crystal; symmetry; case; method; remark; result; experimental value
PtNi3Si4; Pmc21, no. 26; -; DFT (PBEsol); -; density of states within about 0.4 eV of the Fermi level 0.294 states/eV per atom; -
TaNbN2; Cm, no. 8; -; MACE-MPA-0 (machine-learned potential); -; formation energy -1.09 eV per atom; -
HfSn2N4; Pm, no. 6; -; DFT (PBEsol); -; "density 6.950 g/cm³; mean distance to the nearest neighbour 2.039 Å; lattice constant a 8.392 Å; lattice constant b 3.469 Å; lattice constant c 8.692 Å; β of the conventional cell 117.0 °"; -
Mg3PAs; Pmm2; -; DFT-LDA; -; volume 22.6 Å³ per atom; -
InAl3P2As2; Pmm2, no. 25; at 1 GPa; GFN1-xTB (tight binding); -; volume 22.3 Å³ per atom; -
VCoSi; F-43m, no. 216; +1% biaxial strain in the (001) plane; DFT (r2SCAN); -; volume 13.1 Å³ per atom; unstrained VCoSi (Pnma): volume 12.23 Å³/atom (293 K, diffraction)
InTl3C3; P-6m2, no. 187; -; PW91; doubtful: it includes the strain energy of another functional's geometry; formation energy 1.49 eV per atom; -
ScGa2Al3N6; P3m1, no. 156; -; MACE-MPA-0 (machine-learned potential); -; volume 11.6 Å³ per atom; -
NaLiNb2O6; R3, no. 146; at 6 GPa; PET-OMAD-S+D3(BJ) (machine-learned potential); -; volume 10.6 Å³ per atom; -
TiRuO3; R3c; -; MACE-MPA-0 (machine-learned potential); -; lowest optical phonon at the zone centre (negative if imaginary) -97.56 cm⁻¹; -
Mg6TeSeO12; R-3, no. 148; -; DFT (PBEsol); -; volume 10.7 Å³ per atom; -
ZrSi4C5; R3m; -; GFN1-xTB (tight binding); -; mean electron effective mass 4.14 electron masses; -